DFT results

| compound | symmetry | system | method | remark | result | measured |
|---|---|---|---|---|---|---|
| monoclinic InAg | No. 11 | - | PBEsol | - | cell length a 3.386 Å; unit cell dimension b 4.526 Å; cell length c 5.552 Å; mass density 9.103 g/cm³; nearest-neighbor distance averaged over all atoms 2.823 Å; β (conventional cell) 107.3 deg | - |
| tetragonal ordered InP₀.₄As₀.₆ | No. 119 | - | r2SCAN | - | cell length a 4.265 Å; cell length c 30.09 Å; mass density 5.223 g/cm³; nearest-neighbor distance averaged over all atoms 2.604 Å | - |
| rhombohedral Ir₃Fe | No. 166 | - | r2SCAN | - | cell length a 5.390 Å; cell length c 6.598 Å; mass density 18.98 g/cm³; nearest-neighbor distance averaged over all atoms 2.694 Å; avg. distance from Fe to its 12 NNs 2.695 Å | Ir3Fe (chengdeite, Pm-3m): density 19.3 g/cm³ (X-ray density) |
| hexagonal InPd₂Sr | No. 194 | -1% axial strain in the [112̄0] direction | r2SCAN | - | cell length a 4.627 Å; cell length c 10.30 Å; mass density 7.284 g/cm³; nearest-neighbor distance averaged over all atoms 2.809 Å; shortest Sr nearest-neighbour distance 3.113 Å; longest Sr–neighbour distance in the first coordination sphere 3.721 Å | - |
| trigonal CuPdP₂ | No. 164 | - | r2SCAN | - | cell length a 3.652 Å; cell length c 5.156 Å; mass density 6.468 g/cm³; nearest-neighbor distance averaged over all atoms 2.460 Å; avg. distance from Pd to its 8 NNs 2.515 Å | - |
| orthorhombic SiC | No. 44 | - | PBEsol | - | cell length a 3.085 Å; unit cell dimension b 9.349 Å; cell length c 4.502 Å; mass density 3.076 g/cm³; nearest-neighbor distance averaged over all atoms 1.753 Å; avg. distance from Si to its 2 NNs 1.915 Å | SiC (phase not stated): density 3.16 g/cm³ |
| monoclinic AlInB₂N₄ | No. 6 | - | r2SCAN | - | cell length a 4.744 Å; unit cell dimension b 2.894 Å; cell length c 5.276 Å; mass density 5.030 g/cm³; nearest-neighbor distance averaged over all atoms 1.694 Å; β (conventional cell) 90.33 deg | - |
| rhombohedral RhLaF₆ | No. 148 | - | PBEsol | doubtful | cell length a 5.716 Å; cell length c 14.83 Å; mass density 4.222 g/cm³ | - |
| TiNi5 | Cmmm | -1% uniaxial strain along [001] | r2SCAN | - | cell length a 3.543 Å; unit cell dimension b 10.61 Å; cell length c 3.527 Å; mass density 8.554 g/cm³; nearest-neighbor distance averaged over all atoms 2.471 Å; shortest Ni nearest-neighbour distance 2.448 Å | - |
| tetragonal Al₃Co₂Ti | No. 123 | - | r2SCAN | - | cell length a 2.810 Å; cell length c 9.741 Å; mass density 5.327 g/cm³; nearest-neighbor distance averaged over all atoms 2.509 Å | - |
| triclinic C₂INO | No. 2 | under an applied pressure of 8 GPa | HSE06+D3 | - | cell length a 3.632 Å; unit cell dimension b 6.680 Å; cell length c 6.969 Å; mass density 4.008 g/cm³; nearest-neighbor distance averaged over all atoms 1.353 Å; shortest C nearest-neighbour distance 1.153 Å | - |
| cubic FeBaO₃ | No. 221 | - | PBEsol | - | cell length a 3.884 Å; mass density 6.832 g/cm³; nearest-neighbor distance averaged over all atoms 2.103 Å; shortest O nearest-neighbour distance 1.942 Å; longest O–neighbour distance in the first coordination sphere 1.942 Å | a = 3.97 Å (cubic perovskite, powder); FeBaO3 (perovskite type): density 6.303 g/cm³ (X-ray cell volume) |
| orthorhombic Mo₇Ta | No. 65 | - | r2SCAN | - | cell length a 6.330 Å; unit cell dimension b 8.973 Å; cell length c 4.476 Å; mass density 11.14 g/cm³; nearest-neighbor distance averaged over all atoms 2.737 Å | - |
| orthorhombic Si₂Te | No. 63 | under an applied pressure of 4 GPa | r2SCAN+rVV10 | - | cell length a 3.895 Å; unit cell dimension b 19.38 Å; cell length c 3.789 Å; mass density 4.269 g/cm³; nearest-neighbor distance averaged over all atoms 2.388 Å; shortest Te nearest-neighbour distance 2.505 Å | - |
| orthorhombic HgCu₂GeSe₂Te₂ | No. 42 | - | r2SCAN | - | cell length a 8.478 Å; unit cell dimension b 8.514 Å; cell length c 11.49 Å; mass density 6.514 g/cm³; nearest-neighbor distance averaged over all atoms 2.505 Å; shortest Te nearest-neighbour distance 2.554 Å | - |
| BeCd3Se4 | I-42m | - | r2SCAN | - | cell length a 5.896 Å; cell length c 11.67 Å; mass density 5.422 g/cm³; nearest-neighbor distance averaged over all atoms 2.407 Å | - |
| chalcopyrite SnZnN₂ | No. 122 | +1% axial strain in the [001] direction | r2SCAN | - | cell length a 4.732 Å; cell length c 9.680 Å; mass density 6.499 g/cm³; nearest-neighbor distance averaged over all atoms 2.061 Å; shortest Zn nearest-neighbour distance 2.056 Å; longest Zn–neighbour distance in the first coordination sphere 2.056 Å | - |
| triclinic Au₂HPS₄ | No. 1 | (001) plane strained biaxially by +2% | r2SCAN | - | cell length a 6.281 Å; unit cell dimension b 6.292 Å; cell length c 6.300 Å; mass density 4.649 g/cm³; nearest-neighbor distance averaged over all atoms 1.944 Å; shortest H nearest-neighbour distance 1.352 Å | - |
| tetragonal NiRuSc₂ | No. 123 | under an applied pressure of 20 GPa | r2SCAN | - | cell length a 3.081 Å; cell length c 5.971 Å; mass density 7.314 g/cm³; nearest-neighbor distance averaged over all atoms 2.638 Å; shortest Ni nearest-neighbour distance 2.634 Å; longest Ni–neighbour distance in the first coordination sphere 2.634 Å | - |
| double perovskite TaScBa₂O₆ | No. 225 | - | r2SCAN | - | cell length a 8.237 Å; mass density 7.091 g/cm³; nearest-neighbor distance averaged over all atoms 2.193 Å; avg. distance from Ba to its 12 NNs 2.913 Å | a = 8.226 Å (powder, synchrotron X-ray diffraction) |
| tetragonal AgCl | No. 136 | - | PBEsol | - | cell length a 7.057 Å; cell length c 4.280 Å; mass density 4.467 g/cm³; nearest-neighbor distance averaged over all atoms 2.506 Å; avg. distance from Cl to its 4 NNs 2.556 Å | AgCl (Fm-3m): density 5.56 g/cm³ (single crystal, 293 K) |
| SrCuAgGeSSe3 | P1 | - | r2SCAN | - | cell length a 6.269 Å; unit cell dimension b 6.331 Å; cell length c 6.332 Å; mass density 5.228 g/cm³; nearest-neighbor distance averaged over all atoms 2.449 Å | - |
| monoclinic SnZn₂Mg₂GeO₈ | No. 12 | - | r2SCAN | - | cell length a 10.38 Å; unit cell dimension b 5.935 Å; cell length c 6.058 Å; mass density 5.445 g/cm³; nearest-neighbor distance averaged over all atoms 1.948 Å; β (conventional cell) 125.4 deg | - |
| monoclinic Al₃GaAs₃Sb | No. 8 | (100) plane strained biaxially by -1% | HSE06 | - | cell length a 13.66 Å; unit cell dimension b 4.060 Å; cell length c 7.034 Å; mass density 4.296 g/cm³; nearest-neighbor distance averaged over all atoms 2.471 Å; shortest Al nearest-neighbour distance 2.452 Å | - |
| trigonal Hf₅S₂Se₆Te₂ | No. 156 | - | rVV10 | - | cell length a 3.805 Å; cell length c 31.34 Å; mass density 7.121 g/cm³; nearest-neighbor distance averaged over all atoms 2.697 Å | - |
| monoclinic Al₃InN₃P | No. 6 | - | PBEsol | - | cell length a 5.578 Å; unit cell dimension b 3.365 Å; cell length c 5.841 Å; mass density 4.071 g/cm³; nearest-neighbor distance averaged over all atoms 1.972 Å; β (conventional cell) 90.08 deg | - |
| tetragonal ScBa₂O₃F | No. 129 | -2.4% axial strain in the [001] direction | HSE06 | - | cell length a 4.160 Å; cell length c 13.37 Å; mass density 5.548 g/cm³; nearest-neighbor distance averaged over all atoms 2.262 Å; shortest O nearest-neighbour distance 1.977 Å; longest O–neighbour distance in the first coordination sphere 2.098 Å | - |
| monoclinic BiScO₃ | No. 9 | - | PBEsol | - | cell length a 9.826 Å; unit cell dimension b 5.782 Å; cell length c 10.01 Å; mass density 7.440 g/cm³; nearest-neighbor distance averaged over all atoms 2.103 Å; β (conventional cell) 108.5 deg | - |
| Hf2ZrTiO8 | Imm2 | - | HSE06 | - | cell length a 6.752 Å; unit cell dimension b 6.767 Å; cell length c 6.326 Å; mass density 7.171 g/cm³; nearest-neighbor distance averaged over all atoms 2.011 Å | - |
| CdGaSbS | R3m | - | HSE06 | - | cell length a 4.267 Å; cell length c 20.76 Å; mass density 5.113 g/cm³; nearest-neighbor distance averaged over all atoms 2.479 Å; shortest Ga nearest-neighbour distance 2.337 Å; longest Ga–neighbour distance in the first coordination sphere 2.620 Å | - |
| monoclinic Ag₂SiS₃ | No. 9 | -1% axial strain in the [010] direction | r2SCAN | - | cell length a 6.642 Å; unit cell dimension b 12.22 Å; cell length c 6.458 Å; mass density 4.450 g/cm³; nearest-neighbor distance averaged over all atoms 2.243 Å; shortest Ag nearest-neighbour distance 2.507 Å | unstrained Ag2SiS3 (monoclinic, P21/c): density 4.3988 g/cm³ (calculated from X-ray cell) |
| triclinic NiO₂F₂ | No. 2 | - | r2SCAN+rVV10 | doubtful | cell length a 4.713 Å | - |